First-principles data

When a (11$\bar{2}$0)-oriented surface of trigonal GaAl$_{2}$Sb$_{3}$ (space group P3m1) (10.9-Å-thick slab) is calculated with PBEsol, the electron affinity is 4.3 eV.

We ran r2SCAN on Y2BiO2 (space group I4/mmm) and found that its enthalpy of formation is -3.0 eV atom⁻¹.

When WGeSi (space group Cmmm) is calculated with PBE, the volume per atom is 15 Å3/atom.

We ran LDA on the point defect V$_\text{Ta}^{0}$ in tetragonal TiTaNbC$_{3}$ (space group I4mm) (30-atom host supercell, chemical potentials taken from the elemental phases) and found that its ΔE$_{f}$ is 6.2 eV.

When Ni2Al5 (space group P63/mmc) is calculated with r2SCAN, the a-axis length is 7.772 angstrom and the c-axis length is 7.403 angstrom.

When the point defect Ge$_\text{Al}$ (site 2 of 2) in trigonal GaAl$_{3}$As$_{4}$ (space group P$\bar{3}$m1) (1 in every 12 substituted) is calculated with SevenNet-0 (machine-learned potential), the substitution energy E$_{sub}$ is 0.7 eV.

When the point defect Al$_\text{Ru}^{0}$ in tetragonal RuNiAl$_{2}$ (space group P4/mmm) (periodic cell with 32 atoms) is calculated with PBE, the DOS near E$_{F}$ (about ±0.4 eV) is 0.368 states/eV per atom.

When scrutinyite-type SnO$_{2}$ is calculated with HSE06, the computed energy gap is 2.7 eV. When SnO2 (Pbcn) is measured, the band gap is 3.74 eV (film, optical transmission).

We ran r2SCAN on rock-salt MgSe and found that its volume per atom is 20 Å3/atom.

We ran PET-OMAD-S (machine-learned potential) on a (11$\bar{2}$0)-oriented surface of rhombohedral TaNbCN (space group R3m) (4.7-Å-thick slab) and found that its surface formation energy is 3.0 J/m².

When a (0001)-oriented surface of hcp Co (space group P6$_{3}$/mmc) (17.8-Å-thick slab) is calculated with SevenNet-0 (machine-learned potential), the surface formation energy is 1.8 J/m². Experiment gives Co (β (HCP), P63/mmc) a mean surface energy of 2.1 J/m².

When Heusler Ni$_{2}$MnSn (space group Fm$\bar{3}$m) is calculated with LDA, the DOS near E$_{F}$ (about ±0.2 eV) is 0.704 states/eV per atom, the average electron speed at the Fermi level is 4.059 10⁵ m/s, the electron spin polarization in an energy window around E$_{F}$ is -30.51 % and the largest local spin magnetic moment μ$_{spin}$ is 3.280 μB.

We ran r2SCAN on trigonal HfZrSe$_{3}$Te (space group P3m1) and found that its DOS near E$_{F}$ (about ±0.4 eV) is 0.156 states/eV per atom.

When orthorhombic TaWMo (space group Cmmm) is calculated with r2SCAN, the mean interatomic distance between tantalum and its 8 nearest neighbouring atoms is 2.783 angstrom.

When a slab cut parallel to the (100) plane of NiGe (~8 Å thick, outermost Ge replaced by Si) is calculated with PBEsol (remark: doubtful), the DOS near E$_{F}$ (about ±0.2 eV) is 0.584 states/eV per atom.

When the point defect V$_\text{Ni}^{0}$ (next to 4 Mn, 6 Ni and 2 Pt) in tetragonal Mn$_{2}$PtNi$_{5}$ (space group P4/mmm) (periodic cell with 32 atoms) is calculated with PBEsol, the total magnetization of the cell is 36.06 μB and the largest local spin magnetic moment μ$_{spin}$ is 3.170 μB.

We ran MACE-MPA-0 (machine-learned potential) on the point defect V$_\text{C}^{0}$ (site 4 of 5) in trigonal MoSi$_{4}$C$_{5}$ (space group P3m1) (40-atom host supercell, chemical potentials taken from the elemental phases) and found that its ΔE$_{f}$ is 2.4 eV.

We ran GFN1-xTB (tight binding) on the point defect In$_\text{Si}$ (site 3 of 4) in orthorhombic Si$_{7}$C$_{6}$Ge (space group Imm2) (7.14% In substitution) (remark: doubtful: the k-mesh, or the interpolation on it, may be too coarse) and found that its DOS near E$_{F}$ (about ±0.4 eV) is 0.055 states/eV per atom.

When the point defect V$_\text{Si}^{0}$ in monoclinic SiGe (space group C2/c) (supercell size: 32 atoms, chemical potential limit: Ge-rich) is calculated with PBEsol, the ΔE$_{f}$ is 1.4 eV.

We ran RPBE on LuYIr6B4 (space group P6/mmm) and found that its DOS near E$_{F}$ (about ±0.4 eV) is 0.359 states/eV per atom.

When a sheet of SnPtSe4 (space group P2/m) (1 layer) is calculated with LDA, the electron affinity is 4.8 eV.

We ran PBE on monoclinic Sn$_{2}$Si$_{4}$C$_{5}$Ge (space group Cm) and found that its computed energy gap is 0.0 eV.

When a slab cut parallel to the (11$\bar{2}$0) plane of TaN (~7 Å thick, outermost Ta replaced by V) is calculated with PBE, the net spin moment is 0.3 μB/atom.

When inverse Heusler Mn$_{2}$RuSi (space group F$\bar{4}$3m) is calculated with PBEsol (remark: doubtful), the DOS near E$_{F}$ (about ±0.2 eV) is 0.319 states/eV per atom, the average electron speed at the Fermi level is 2.420 10⁵ m/s, the electron spin polarization in an energy window around E$_{F}$ is 82.64 % and the largest local spin magnetic moment μ$_{spin}$ is 2.517 μB.

We ran optB88-vdW on a substitutional vanadium impurity at the titanium site in rhombohedral TiMo$_{3}$Al$_{3}$ (space group R3) (1 in every 5 substituted) and found that its DOS near E$_{F}$ (about ±0.4 eV) is 0.765 states/eV per atom.

We ran rev-vdW-DF2 on a sheet of ScHO2 (space group Cmc21) (3 layers) (remark: doubtful) and found that its computed energy gap is 4.0 eV.

We ran RPBE+D3 on the (10-10) surface of hcp Cd (space group P63/mmc) (10.2 Å film) and found that its DOS near E$_{F}$ (about ±0.4 eV) is 0.347 states/eV per atom.

When the point defect V$_\text{Bi}^{0}$ in rhombohedral BiCrO$_{3}$ (space group R32) (periodic cell with 30 atoms) is calculated with LAK, the total magnetization of the cell is 15 μB and the largest local spin magnetic moment μ$_{spin}$ is 2.916 μB.

We ran r2SCAN on monoclinic Y$_{2}$TaNbO$_{8}$ (space group C2) and found that its harmonic mean of the directional hole effective masses is 1.818 m_0, its maximum zone-centre vibrational frequency of the computational cell is 817.2 cm-1 and its formation energy referenced to the C2/c phases of YNbO$_{4}$ and YTaO$_{4}$ is 0.305 meV/atom.

When a (010)-oriented surface of orthorhombic TiVSi$_{4}$ (space group Amm2) (6.9-Å-thick slab) is calculated with PBEsol, the mean NN distance is 2.440 angstrom, the geometric slab thickness excluding atomic radii is 5.568 angstrom and the minimum nearest-neighbour distance is 2.380 angstrom.

We ran LDA+SOC on a (001)-oriented surface of Pd (9.7-Å-thick slab) and found that its work function φ is 5.5 eV. As measured, Pd (Fm-3m) has a work function of 5 eV (polycrystal, outgassed and annealed at high temperature in high vacuum).

We ran PBE on the point defect Al$_\text{i}^{0}$ in AlN (periodic cell with 36 atoms) (remark: doubtful: the moment doesn't fit the electron count, so bands are partly filled on this k-mesh) and found that its total magnetization of the cell is 0.710 μB and its largest local spin magnetic moment μ$_{spin}$ is 0.031 μB.